Computed values

With AM05, we obtain for S_N (site 1 of 3) in ZrNb2N3 (space group #187) (1 out of 24) a density of states within about 0.4 eV of the Fermi energy of 0.312 states/eV per atom.

With hybrid DFT (HSE06), we obtain for the (110) surface of YbHg (space group Pm-3m) (10.4 Å film) a calculated energy gap of 0.00 eV.

Calculations on the (010) surface of MgZn4O5 (space group Immm) (6.4 Å film) with r²SCAN+D3(BJ) yield a calculated energy gap of 1.76 eV. In experiments on Mg0.2Zn0.8O (wurtzite, P63mc), the band gap is 3.58 eV (film, 300 K, UV-Vis transmittance and reflectance).

With EAM (force field), we obtain for the (100) face of WFePt2 (space group #139) (5.7 Å thick layer) a surface energy per unit area of 2.45 J m-2.

Calculations on V_Pt (q = 0) in PtNiCu2 (space group #123) (supercell size: 32 atoms) with DFT-PBEsol yield a density of states within about 0.4 eV of the Fermi energy of 1.302 states/eV per atom, a net μ_spin per cell of 0.004 μB and a maximum atom-resolved spin moment of 0.001 μB.

Calculations on NbRhCuIn (space group F-43m) with BLYP (remark: doubtful: it includes the strain energy of another functional's geometry) yield an E_form of -0.08 eV atom⁻¹.

With r²SCAN+SOC, we obtain for Hg_Ga (8-fold site) in Zr5Ga4 (space group #193) (1 out of 16) a substitution energy of 1.04 eV.

With DFT (LDA), we obtain for Ba6IrPt2 (space group #148) a density of states within about 0.4 eV of the Fermi energy of 0.616 states/eV per atom.

Calculations on the (010) face of scandium(III) selenide (space group #70) (10.7 Å thick layer) with HISS yield a valence band maximum below the vacuum level of 6.19 eV.

With HSEsol, we obtain for V_Pd (q = 0) (site 3 of 3) in Pd3NiGe4 (space group #6) (supercell size: 32 atoms) a density of states within about 0.4 eV of the Fermi energy of 0.244 states/eV per atom.

With HISS, we obtain for gallium arsenide (space group #136) a calculated largest spacing between adjacent energy levels near the Fermi level of 1.601 eV and a calculated energy gap between occupied and unoccupied states of 1.601 eV. In the lab, GaAs (F-43m) shows a band gap of 1.35 eV (direct).

Calculations on a (101) film of CaGe3 (about 13 Å thick, with Si for the outermost Ge) with hybrid DFT (HSE06) yield a calculated energy gap of 0.00 eV.

With r²SCAN+SOC, we obtain for V_Ti (q = 0) in TiIrSi (space group #157) (27-atom supercell, referenced to the pure elements) (remark: doubtful: it includes the strain energy of another functional's geometry) an E_form of 2.97 eV.

With DFT-PBEsol, we obtain for the (100) face of Ta3Ge2 (space group #127) (10.2 Å thick layer) a surface energy per unit area of 2.27 J m-2.

Calculations on the (11-20) face of Ge6SiC (space group #160) (5.7 Å thick layer) with hybrid DFT (HSE06) (remark: doubtful: it includes the strain energy of another functional's geometry) yield a surface energy per unit area of 0.79 J m-2.

Calculations on Ta_Zr in HfZrIr4Zn2 (space group #123) (1 out of 4) with DFT (r2SCAN) yield a lattice parameter a of 4.447 Å, a c of 6.245 Å, an avg. dopant–NN distance (8 neighbors) of 2.670 Å and a change in average atomic volume of -0.545 %.